| Formula | Space group | Case | observed | Theory | Remark | Result |
|---|---|---|---|---|---|---|
| bcc Ta | - | +3% equibiaxial strain in (001) | - | GGA-PBEsol | doubtful | E$_{strain}$ 21.20 meV/atom |
| Ruddlesden-Popper Sr$_2$TiO$_4$ | #139 | -2% equibiaxial strain in (001) | unstrained Sr2TiO4 (I4/mmm): band gap 3.25 eV (powder, photoelectrochemical photocurrent spectrum) | HSE | - | computed bandgap 3.59 eV |
| rutile GeO2 | P42/mnm | -0.75% biaxial strain in the (001) plane | - | PET-OMat-S+D3(BJ) (machine-learned potential) | - | E$_{strain}$ 1.185 meV/atom; mean in-plane stress σ$_∥$ (positive = tensile) -2.682 GPa |
| cubic CdF$_2$ | - | pressurized to 3 GPa | CdF2 (Fm-3m) at ambient pressure: thermal conductivity 4.4 W/(m K) (300 K, steady-state longitudinal heat flow) | GGA-PBEsol | - | lowest zone-center optical phonon frequency (negative if imaginary) 240.6 cm^-1; lattice thermal conductivity (κ$_{xx}$ + κ$_{yy}$ + κ$_{zz}$)/3 at 300 K 5.700 W m⁻¹ K⁻¹; isotropic average of the lattice thermal conductivity tensor at 300 K in the absence of isotopic disorder 5.724 W m⁻¹ K⁻¹ |
| HfSiC2 | P3m1 | -2.4% uniaxial strain along [1-100], other dimensions held | - | r²SCAN | - | effective mass of electrons 0.33 m_0 |
| ilmenite CdTiO$_3$ | #148 | - | formation enthalpy -1231 kJ/mol (298 K, Barin's thermochemical tables) | optB88-vdW | - | ΔE$_f$ -2.64 eV per atom |
| Sr$_2$NH | #166 | uniaxial [11$\bar{2}$0] strain of +2.4%, laterally clamped | - | SevenNet-0+D3(BJ) (machine-learned potential) | - | E$_{strain}$ 2.677 meV/atom; σ (uniaxial, tension positive) 1.823 GPa |
| α-AlF$_3$ | #167 | -1.5% equibiaxial strain in (0001) | - | GGA-PBEsol | without LO-TO splitting | highest optical phonon frequency at Γ 690 cm^-1 |